YNiSb (F-43m): calculated and measured properties

Lattice constant a. Measurements give 6.312 Å (diffraction). Calculations give 6.404 Å with revPBE, 6.331 Å with r2SCAN, 6.325 Å with rev-vdW-DF2, 6.21 Å with HSE06+D3, 6.272 Å with PBEsol, 6.473 Å with BLYP, 6.312 Å with optB86b-vdW, 6.363 Å with PBE, 6.295 Å with r²SCAN+D3, 6.211 Å with LDA, 6.306 Å with r²SCAN+rVV10, 6.317 Å with HSE06, 6.251 Å with revPBE+D3 and 6.316 Å with PBE0.

Volume. Measurements give 20.96 Å³/atom (diffraction). Calculations give 20.67 Å³/atom with PBE+D3, 19.86 Å³/atom with LDA, 21.01 Å³/atom with HSE06, 21.47 Å³/atom with PBE, 20.98 Å³/atom with PBE+U, 20.9 Å³/atom with r²SCAN+rVV10, 21.75 Å³/atom with RPBE, 20.73 Å³/atom with SevenNet-l3i5+D3(BJ) (machine-learned potential), 20.86 Å³/atom with r²SCAN0, 21.01 Å³/atom with vdW-DF3-opt2, 21.14 Å³/atom with r2SCAN, 20.99 Å³/atom with PBE0, 20.55 Å³/atom with PBEsol and 20.4 Å³/atom with HSEsol.

Lattice thermal conductivity at 300 K. Measurements give 2.3 W/(m K) (thermal conductivity, 300 K, lattice part). Calculations give 8.082 W/(m K) with PET-OMat-S (machine-learned potential), 9.77 W/(m K) with Boltzmann equation in r²SCAN+rVV10, 6.833 W/(m K) with PET-MAD-S 1.6 (machine-learned potential), 8.286 W/(m K) with PET-OMAD-S (machine-learned potential), 9.561 W/(m K) with PBEsol, 6.93 W/(m K) with Boltzmann equation in PET-MAD, on a structure that the potential relaxed and DFT didn't, by the Boltzmann equation in a learned potential, 9.084 W/(m K) with r2SCAN, 10.01 W/(m K) with Boltzmann equation in the hybrid HSE06, by the Boltzmann equation in HSE06 and 9.1 W/(m K) with Boltzmann equation in r²SCAN.